Simulation summary

* YScInN3 (space group Imm2): PW91 calculated band gap 1.2 eV
* 6H-ZnS (space group P63mc), started as P63mc (form 2): PBE+D3 calculated E_g^dir 2.386 eV [measured: band gap = 3.84 eV (6H)]
* SrGa4 (space group I4/mmm): DFT-r2SCAN mean atomic volume 21 Å³ per atom [measured: volume = 21.19 Å³/atom (diffraction)]
* Cd3SSe2 (space group R3), +2% (0001) biaxial strain: DFT-PBEsol harmonic average of the effective mass of holes over crystal directions 0.191 m_e, strain energy 5.171 meV atom⁻¹, mean in-plane stress (negative in compression) 1.663 GPa
* PdAuPb4 (space group I422), +1.2% (001) biaxial strain: DFT-r2SCAN mean atomic volume 25 Å³ per atom
* Pb8Sb4OH2 (space group I4/mmm): DFT-PBEsol theoretical density 9.322 g/cm3, mean nearest-neighbour distance 2.619 angstrom, unit-cell parameter a 4.754 angstrom, cell parameter along the c axis 34.09 angstrom, average first-shell bond length around the Pb site 2.482 angstrom
* MnZnO2 (space group P3m1): DFT-PBEsol (remark: not the ground state) mean atomic volume 13 Å³ per atom
* Ba2PbSnO6 (space group P4/mmm), +3% (001) biaxial strain: DFT-PBE unit-cell parameter a 4.402 angstrom, cell parameter along the c axis 8.440 angstrom, theoretical density 7.072 g/cm3, mean nearest-neighbour distance 2.312 angstrom, minimum first-shell distance around Sn 2.032 angstrom, longest center-to-vertex distance in the Sn coordination polyhedron 2.201 angstrom